{"compound": "BiSbSeTe2", "space_group": "C2/m, No. 12", "method": "rev-vdW-DF2", "volume per atom [A^3/atom]": 31.8}
{"compound": "Nd2VCrO6", "space_group": "P4/mmm, No. 123", "system": "at 4 GPa", "method": "SevenNet-l3i5 (machine-learned potential)", "volume per atom [A^3/atom]": 11.7}
{"compound": "Mo2CoNiSi2", "space_group": "R-3m, No. 166", "method": "DFT-PBEsol", "volume per atom [A^3/atom]": 14.2}
{"compound": "alpha-Ti3C2Si", "method": "PET-OMAD-S (machine-learned potential)", "volume per atom [A^3/atom]": 11.7, "measured": "volume 11.89 Å³/atom (diffraction)"}
{"compound": "Si5Ge3", "space_group": "P-43m", "system": "-2.25% uniaxial strain along [110]", "method": "GFN1-xTB (tight binding)", "volume per atom [A^3/atom]": 22.6}
{"compound": "HfV2H4", "space_group": "I4_1/a, No. 88", "system": "-1% (001) biaxial strain", "method": "DFT-r2SCAN", "volume per atom [A^3/atom]": 8.0}
{"compound": "Heusler Ni2MnSb", "space_group": "Fm-3m, No. 225", "method": "PET-OMat-S (machine-learned potential)", "volume per atom [A^3/atom]": 13.8, "measured": "volume 13.50 Å³/atom (diffraction)"}
{"compound": "B2 HfCo", "method": "DFT-PBEsol", "remark": "not the ground state", "volume per atom [A^3/atom]": 15.0, "measured": "volume 15.84 Å³/atom (diffraction)"}
{"compound": "ordered Ga0.4Al0.6P0.4As0.6", "space_group": "R3m, No. 160", "method": "DFT-PBE", "volume per atom [A^3/atom]": 22.5}
{"compound": "ordered Sc0.6Ga0.2Al0.2N", "space_group": "I4mm, No. 107", "method": "DFT-PBEsol", "volume per atom [A^3/atom]": 10.4}
{"compound": "tetragonal SRO327", "method": "SevenNet-0 (machine-learned potential)", "volume per atom [A^3/atom]": 13.6, "measured": "volume 12.96 Å³/atom (diffraction)"}
{"compound": "Ba4Bi2PN", "space_group": "Amm2, No. 38", "method": "DFT-r2SCAN", "volume per atom [A^3/atom]": 35.9}
{"compound": "RuNiSi2", "space_group": "P2_1, No. 4", "method": "DFT-PBE", "volume per atom [A^3/atom]": 12.4}
{"compound": "Cu3Au-type Ni3Pt", "method": "DFT-PBEsol", "volume per atom [A^3/atom]": 11.7}
{"compound": "GdMn2AlAs", "space_group": "I4mm, No. 107", "method": "SevenNet-0 (machine-learned potential)", "volume per atom [A^3/atom]": 16.8}
{"compound": "ordered HfS0.25Se1.5Te0.25", "space_group": "Pm, No. 6", "method": "PET-MAD-S 1.6+D3(BJ) (machine-learned potential)", "volume per atom [A^3/atom]": 25.5}
{"compound": "W2SSe3", "space_group": "P-6m2", "method": "rev-vdW-DF2", "volume per atom [A^3/atom]": 20.2}
{"compound": "ordered Ti0.5Zr0.5N", "space_group": "P-6m2, No. 187", "method": "DFT-PBE", "volume per atom [A^3/atom]": 10.9}
{"compound": "beta-trisilicon tetranitride", "space_group": "P6_3/m, No. 176", "system": "+1% (0001) biaxial strain", "method": "PET-OMat-S (machine-learned potential)", "volume per atom [A^3/atom]": 10.8, "measured": "unstrained Si3N4 (P63/m): volume 10.42 Å³/atom (diffraction)"}
{"compound": "FeZnTe2", "space_group": "P-4m2", "method": "rev-vdW-DF2", "volume per atom [A^3/atom]": 24.9}
{"compound": "tetragonal LaOCl", "space_group": "P4/nmm", "system": "+4.5% biaxial strain in the (100) plane", "method": "PET-OMAD-S (machine-learned potential)", "volume per atom [A^3/atom]": 19.9, "measured": "unstrained LaOCl (P4/nmm): volume 19.46 Å³/atom (diffraction)"}
{"compound": "Ta2NbWRu4", "space_group": "P4mm, No. 99", "system": "at 2 GPa", "method": "DFT-r2SCAN", "volume per atom [A^3/atom]": 15.5}
{"compound": "SrMgOsO4", "space_group": "I4mm, No. 107", "method": "MACE-MPA-0 (machine-learned potential)", "volume per atom [A^3/atom]": 12.9}
{"compound": "Si2Bi2O", "space_group": "I4/mmm, No. 139", "system": "at 3 GPa", "method": "DFT-PBE", "volume per atom [A^3/atom]": 28.6}